Simulation summary

| crystal | space group | case | theory | remark | highest Γ-point phonon frequency [cm^-1] | experimental value |
|---|---|---|---|---|---|---|
| FeRuSi8 | Cmmm | - | HSE06 | without LO-TO splitting | 482 | - |
| YTi2N3 | I4/mmm | - | PBEsol | without LO-TO splitting | 606 | - |
| Al4P3As | P-4m2 | - | PET-OMat-S (machine-learned potential) | without LO-TO splitting | 454 | - |
| Pd4Au | Immm | +1% biaxial strain in the (010) plane | PBEsol | without LO-TO splitting | 209 | - |
| InAl4BiSb4 | Cm | - | HSE06 | without LO-TO splitting | 319 | - |
| NaMgSb | P4/nmm | - | PBEsol | without LO-TO splitting | 280 | - |
| La3SnO | Pm-3m | - | AM05 | without LO-TO splitting | 368 | - |
| γ-GeTe | Pnma | +1% biaxial strain in the (001) plane | rVV10 | without LO-TO splitting | 142 | unstrained GeTe (rhombohedral, R3m): highest zone-centre phonon = 122 cm⁻¹ (A1 mode, Raman) |
| W2TiMoSe8 | Pmm2 | - | r²SCAN+rVV10 | without LO-TO splitting | 333 | - |
| Ga3Al2P2Sb3 | R3m | +0.5% biaxial strain in the (0001) plane | r2SCAN | without LO-TO splitting | 383 | - |
| TiPd2 | I4/mmm | -3% uniaxial strain along [001], other dimensions held | HSE06 | without LO-TO splitting | 232 | - |
| V3Cr | P4/mmm | - | HSE06 | without LO-TO splitting | 320 | - |
| Ir2Si | Fm-3m | - | vdW-DF3-opt1 | without LO-TO splitting | 381 | - |
| ScGaAl2N4 | Cmmm | -1.5% uniaxial strain along [100] | PET-OMAD-S (machine-learned potential) | without LO-TO splitting | 747 | - |
| Ca3Cd2P4 | C2/m | - | HSE06 | without LO-TO splitting | 413 | - |
| Sn2Cd2SSe3 | R3m | - | PBEsol | without LO-TO splitting | 206 | - |
| Cd5Se3Te2 | Imm2 | -1.6% biaxial strain in the (010) plane | PET-OMAD-S+D3(BJ) (machine-learned potential) | without LO-TO splitting | 204 | - |
| CuHg2GaTe3S | Cm | +3.6% biaxial strain in the (001) plane, other dimensions held | PET-OMAD-S+D3(BJ) (machine-learned potential) | without LO-TO splitting | 271 | - |
| YGaF6 | R-3 | - | r2SCAN | without LO-TO splitting | 626 | - |
| LaIrNi | P-6m2 | - | PET-OMat-S (machine-learned potential) | without LO-TO splitting | 256 | - |
| Mg3ZnS4 | P-43m | - | PBEsol | without LO-TO splitting | 340 | - |
| W4MoN5 | P-6m2 | - | PBEsol | without LO-TO splitting | 491 | - |
| RbBrF6 | R-3m | - | PBEsol | without LO-TO splitting | 556 | RbBrF6 (R-3): highest zone-centre phonon = 564 cm⁻¹ (powder, Raman spectroscopy at room temperature) |
| Cu2ZnIn2Se5 | Cm | - | MACE-MPA-0 (machine-learned potential) | without LO-TO splitting | 218 | - |
| ZrSn2O6 | P-31m | - | r2SCAN | without LO-TO splitting | 715 | - |
| TaNbCuNi | P4mm | - | PET-OMat-S (machine-learned potential) | without LO-TO splitting | 227 | - |
| Cd4S3Te | Amm2 | - | PBEsol | without LO-TO splitting | 276 | - |
| Na2Bi2O2SSe | P4mm | +1.5% uniaxial strain along [001] | PBEsol | without LO-TO splitting | 436 | - |
| Cd3ZnTe3S | Pmm2 | +2% uniaxial strain along [001] | PBEsol | without LO-TO splitting | 252 | - |
| ScPS2Se2 | C2 | - | PET-OMat-S+D3(BJ) (machine-learned potential) | without LO-TO splitting | 551 | - |
| Pb2CdS3 | Immm | +4.5% biaxial strain in the (001) plane | r2SCAN | without LO-TO splitting | 227 | - |
| RbNbO3 | R3m | on the lattice of KNbO3 | LDA | without LO-TO splitting | 541 | - |